First-principles data

| Compound | Space group | Case | Functional | Remark | Electron effective mass [electron masses] | observed |
|---|---|---|---|---|---|---|
| tetragonal ZrHfMg₂O₆ | P4/mmm, no. 123 | - | LDA | - | 0.24 | - |
| hexagonal ZrSiC₂ | P6₃mc, no. 186 | - | PW91 | - | 0.22 | - |
| monoclinic NbAlO₄ | - | [001] axis strained uniaxially by +0.5% | PBE | - | 1.26 | - |
| orthorhombic Sb₃N₅ | Cmcm, no. 63 | - | PBEsol | - | 0.10 | - |
| orthorhombic PbHfSrBaO₆ | Pmm2, no. 25 | - | PBEsol | - | 0.29 | - |
| chalcopyrite CdSiAs₂ | I4̄2d, no. 122 | - | PBE | - | 0.04 | - |
| BiSb3SeTe5 | Cm | - | r2SCAN+D3(BJ)-ATM | - | 0.15 | - |
| AlH3 | R-3c | -0.8% biaxial strain in the (0001) plane | PW91 | - | 0.31 | - |
| tetragonal SnTiCaSrO₆ | I4̄, no. 82 | (100) biaxial strain, ε = -1.5% | LDA | doubtful | 0.67 | - |
| tetragonal CuNaO | I4/mmm, no. 139 | - | LDA | - | 0.61 | - |
| monoclinic AlCuCl₄ | P2/m, no. 10 | [100] axis strained uniaxially by -1.2% | LDA | - | 0.42 | - |
| cubic ZnSO₄ | F4̄3m, no. 216 | - | PBEsol | - | 0.51 | - |
| tetragonal SnZr₂HfS₈ | I4̄, no. 82 | - | PBE | - | 0.52 | - |
| cubic NbVK₂O₆ | Fm3̄m, no. 225 | - | WC | doubtful | 0.37 | - |
| monoclinic Al₄Ga₃ScN₈ | Cm, no. 8 | - | PBEsol | - | 0.26 | - |
| trigonal GaInLu₂O₆ | P3̄m1, no. 164 | - | mBJ | - | 0.39 | - |
| Cd4Mn2S3Se3 | P3m1 | on the lattice of Cd4Zn2S3Se3 | r²SCAN | - | 0.13 | - |
| rhombohedral Al₂Ga₂AsSb₃ | R3m, no. 160 | [0001] axis strained uniaxially by -0.75% | PBEsol | - | 0.09 | - |
| LiLa4AgO8 | Cmmm | - | LDA | - | 2.75 | - |
| trigonal NbLiO₃ | - | [11̄00] axis strained uniaxially by -1% | LDA | doubtful | 1.12 | - |
| monoclinic In₂CdSe₂Te₂ | C2, no. 5 | [100] axis strained uniaxially by +3% | PBEsol+D3(BJ) | - | 0.08 | - |
| spinel MgGa2O4 | Fd-3m | -3% biaxial strain in the (001) plane | PBE | - | 0.28 | - |
| Sb₂STe₂ | - | ultrathin sheet | PBE | - | 0.14 | - |
| trigonal ZnCdSSe | P3m1, no. 156 | - | r²SCAN | - | 0.14 | - |
| monoclinic ZnMg₅O₆ | C2/m, no. 12 | (010) biaxial strain, ε = -1.5% | revPBE+D3(BJ) | - | 0.34 | - |
| cubic TiSrO₃ | - | - | PBEsol | - | 0.55 | electron mass 1.8 mₑ (roughly, a density-of-states mass, at light doping, below 9 K, from the electronic specific heat, on Nb-doped single crystals) |
| rhombohedral FeBiO₃ | R3c, no. 161 | (0001) biaxial strain, ε = +1.5% | r²SCAN | - | 3.20 | - |
| monoclinic Y₂InGaN₄ | P2/m, no. 10 | - | PBEsol | - | 0.20 | - |
| rhombohedral Zn₄CdS₃Se₂ | R3m, no. 160 | - | PBEsol | - | 0.13 | - |
| orthorhombic Sb₄S₃Se₃ | Pmc2₁, no. 26 | [001] axis strained uniaxially by +3.6% | PBE+D3(BJ) | - | 0.36 | - |
| monoclinic Ta₂ScLuO₈ | P2, no. 3 | - | SCAN | - | 1.84 | - |
| monoclinic Ge₃Si₃N₈ | Pm, no. 6 | (100) in-plane biaxial strain of +2.4%, no out-of-plane cell relaxation | PBE | - | 0.33 | - |